MnNi$_{4}$Pd$_{2}$Pt (P4mm); DFT-PBEsol; DOS within ~0.4 eV of E$_{F}$: 1.377 states/eV per atom; near-E$_{F}$ spin polarization: -20.44 %; largest on-site spin moment: 3.213 μ_B
Hf2Ta3NbC6 (Pm), neutral Hf-on-Ta antisite (site 3 of 3), 24-atom cell, from the pure elements; DFT (r2SCAN); ΔE$_{f}$: -0.82 eV
ZrTe (P-6m2), neutral Te interstitial, 36-atom cell, Te-rich; DFT-PBEsol (remark: doubtful); ΔE$_{f}$: 5.08 eV
rhombohedral BaO$_{3}$Ti, N on the O site (N$_{O}$), 16.7% N; DFT-PBE; lattice parameter a: 5.772 Å; c-axis lattice parameter: 7.098 Å; average distance from the dopant site to its nearest neighbor: 2.058 Å; relative change in mean atomic volume: 1.044 %
diamond-cubic Ge, (001) surface plane, 8.5 Å film, hydrogen-capped; PBE+D3(BJ) (remark: doubtful: it includes the strain energy of another functional's geometry); surface formation energy with respect to the bulk and H$_{2}$ molecules: 0.728 J/m²
MoW$_{2}$ (Fmmm), (010) surface plane, 8.9 Å film; DFT (LDA) (remark: doubtful: it includes the strain energy of another functional's geometry); surface energy σ: 3.67 J/m²
O$_{4}$TiV (Cmmm); DFT-PBE; magnetic moment: 0.17 μB/atom
CuOSY (R3m), (11-20) surface plane, 7.6 Å film; HSEsol; ionisation energy: 4.95 eV
Al$_{4}$As$_{3}$Ga$_{4}$Sb$_{5}$ (P1), Sn on the Ga site (Sn$_{Ga}$) (site 1 of 4), 1 in 8; DFT-PBE (remark: doubtful); ΔE$_{sub}$: 0.69 eV
CsRbH2 (R-3m), (11-20) surface, 8.8 Å film; WC; ionisation energy: 3.05 eV
Mg$_{7}$Ti (P-6m2), Ag on the Mg site (Ag$_{Mg}$) (site 1 of 3), 1 in 21; DFT-PBE; DOS within ~0.4 eV of E$_{F}$: 0.687 states/eV per atom; near-E$_{F}$ spin polarization: 14.18 %; largest on-site spin moment: 1.135 μ_B
In$_{2}$NSb (R3m), (11-20) surface plane, 3.9 Å film; DFT-PBEsol; ionisation energy: 4.98 eV
GaLiSSe (Cm); DFT-PBEsol; B$_{0}$: 40 GPa
Al$_{4}$Li$_{3}$NaO$_{8}$ (C2); DFT-PBE; effective mass of electrons: 0.46 m_0
orthorhombic GeN$_{2}$Zn (Pna2$_{1}$), (100) surface plane, 13.6 Å film; HSE06@PBE; calculated minimum direct band gap: 2.332 eV; vs observed: bulk GeN2Zn (beta-NaFeO2-type orthorhombic, Pna21): band gap = 3.4 eV (powder, UV-vis diffuse reflectance)
HfO2, (001) film, about 8 Å thick, with Ti for the outermost Hf; DFT-PBE; ionisation energy: 6.15 eV
chalcopyrite AgAlS$_{2}$, (110) surface plane, 8.0 Å film; PW91; calculated minimum direct band gap: 2.205 eV; vs observed: bulk AgAlS2 (chalcopyrite, I-42d): band gap = 3.13 eV
C54 Ge$_{2}$Ti (Fddd), (010) surface plane, 6.4 Å film; DFT (r2SCAN); vacuum work function: 4.65 eV
ordered WGe$_{0.5}$Si$_{1.5}$ (Amm2); LAK; DOS within ~0.4 eV of E$_{F}$: 0.116 states/eV per atom
Na$_{4}$S$_{4}$Sn (P-42$_{1}$c), (001) surface plane, 3.5 Å film; WC (remark: doubtful: it includes the strain energy of another functional's geometry); surface energy σ: 0.37 J/m²
ordered Ga$_{0.6}$Al$_{0.4}$As (Cm); PBE+D3(BJ); atomic volume: 23.0 Å³ per atom
α-Ga$_{2}$O$_{3}$, (0001) surface plane, 4.5 Å film; AM05; ionisation energy: 6.13 eV
wurtzite InSb, (11-20) surface plane, 7.0 Å film; DFT-PBE; CBM depth below vacuum: 4.15 eV; vs observed: InSb (zincblende, F-43m): electron affinity = 4.59 eV (298 K)
Bi5SbTe9 (Cm), sheet, 2 layers; PBE+D3(BJ); CBM depth below vacuum: 4.38 eV